DFT results

With DFT (PBEsol), we obtain for Sn2CSi (P-4m2) a ρ_calc of 5.482 g/cm^3, a mean distance to the closest neighbouring atom of 2.333 angstrom, a lattice parameter along the a axis of 3.881 angstrom, a unit cell dimension c of 5.582 angstrom and an average distance from the C site to its 4 nearest neighbors of 2.270 angstrom.
With DFT (PBEsol), we obtain for HfZr3O8 (Pmm2) an atomic volume of 11.0 A^3/atom.
With PBE+D3(BJ), we obtain for wurtzite zinc telluride a calculated energy band gap of 1.22 eV. Measurements on ZnTe (P63mc) find a band gap of 2.3 eV (nanostructure, micro-photoluminescence of single nanowires at room temperature).
Calculations on PbSn3S8 (Cmmm) with DFT (PBEsol) yield an atomic volume of 24.0 A^3/atom.
With r2SCAN meta-GGA, we obtain for Cd2HgTe3 (I-4m2) (-1.6% equibiaxial strain in (001)) (remark: without LO-TO splitting) a highest Γ-point phonon frequency of 152 cm-1.
Calculations on HfSnO4 (R-3m) with DFT (PBE) yield a ΔE_f of -2.37 eV/atom.
With rev-vdW-DF2, we obtain for TaNbN2 (Imm2) (+3% biaxial strain in the (001) plane) an atomic volume of 11.4 A^3/atom.
With DFT-LDA, we obtain for Pb2HfTiO6 (Amm2) (remark: doubtful: it includes the strain energy of another functional's geometry) a ΔE_f of -2.75 eV/atom.
With PET-OMAD-S+D3(BJ) (machine-learned potential), we obtain for Al2SeS (P-6m2) (-2.25% equibiaxial strain in (0001)) an atomic volume of 21.2 A^3/atom.
Calculations on NbV3O8 (Immm) with LAK (remark: doubtful: it includes the strain energy of another functional's geometry) yield a ΔE_f of -2.84 eV/atom.
With MACE-MPA-0 (machine-learned potential), we obtain for Nb4Al3C6 (P63/mmc) an arithmetic mean of the Voigt and Reuss shear moduli of 128.2 GPa, an aggregate Young's modulus Y (VRH) of 329.9 GPa, an elastic constant C11 of 454.7 GPa, an elastic constant C12 of 203.0 GPa, an elastic constant C13 of 173.1 GPa and an elastic constant C33 of 340.2 GPa.
With DFT (PBE), we obtain for LaB2C2 (P4/mbm) a D(E) averaged from about 0.2 eV below to about 0.2 eV above E_F of 0.196 states/eV per atom.
With DFT (PBEsol), we obtain for beta′-AgZn an atomic volume of 15.1 A^3/atom. As measured, it has a volume of 15.72 Å³/atom (diffraction).
With DFT (PBEsol), we obtain for wurtzite AlN (P63mc) (+1.6% biaxial strain in the (10-10) plane) a calculated energy band gap of 4.24 eV. In the lab, unstrained AlN (hexagonal, P63mc) shows a band gap of 6.28 eV (0 K).
Calculations on Pb3TiZr2O9 (Cmmm) with DFT (PBEsol) (remark: doubtful) yield a hole conductivity effective mass (directional harmonic mean) of 0.484 m₀.
With DFT-LDA, we obtain for In2AlAsSb2 (Imm2) (-4.5% equibiaxial strain in (001)) (remark: doubtful) an energy difference ΔE with respect to the unstrained lattice of 31.49 meV per atom.